Simulation summary

GeSb2Se4, neutral Ge-on-Se antisite defect (site 4 of 4) in a sheet, 28-atom cell | rev-vdW-DF2 (remark: doubtful) | work function: 5.16 eV
Sc2CuGeN4 (space group P-6m2), (11-20) slab, 5.1 Å film | vdW-DF | work function: 3.87 eV
PdTa2S4Se2, free-standing 2D crystal | r²SCAN (remark: doubtful) | work function: 5.36 eV
TaNbC2 (space group P4/mmm), (110) slab, 6.7 Å film | GGA-PBE | work function: 3.46 eV
Ni (nickel), thin (001)-oriented layer, about 9 Å thick | GGA-PBEsol | work function: 5.07 eV
GeSb2Te4 (space group R-3m), (10-11) surface, 3.7 Å film | WC | work function: 4.86 eV
Pd, (001) film, about 10 Å thick, with Ir for the outermost Pd | GGA-PBE | work function: 5.69 eV
orthorhombic dinickel silicide, (010) slab, 5.6 Å film | GGA-PBE | work function: 4.78 eV; vs experimental value: Ni2Si (Pnma): work function = 4.94 eV
HfTiSi4 (space group Amm2), (010) slab, 7.2 Å film | AM05 | work function: 4.22 eV
PtNiGeSi (space group P4mm), (110) surface, 7.0 Å film | GGA-PBE | work function: 4.76 eV
WMo (space group Cmmm), (010) slab, 8.9 Å film | vdW-DF | work function: 4.41 eV
Ca2N (space group R-3m), (11-20) surface, 3.6 Å film | GGA-PBE (remark: doubtful) | work function: 2.09 eV; vs experimental value: Ca2N (R-3m): work function = 3.5 eV (photoemission)
TiSiGe (space group C2/m), (100) slab, 6.9 Å film | GGA-PBEsol | work function: 4.25 eV
VWN2 (space group Imm2), (100) slab, 7.0 Å film | r²SCAN | work function: 4.64 eV
L21 NbFe2Al, (110) slab, 10.5 Å film | GGA-PBEsol (remark: doubtful) | work function: 4.57 eV
MgCuO2 (space group Pmn21), (100) slab, 9.9 Å film | GGA-PBEsol | work function: 5.00 eV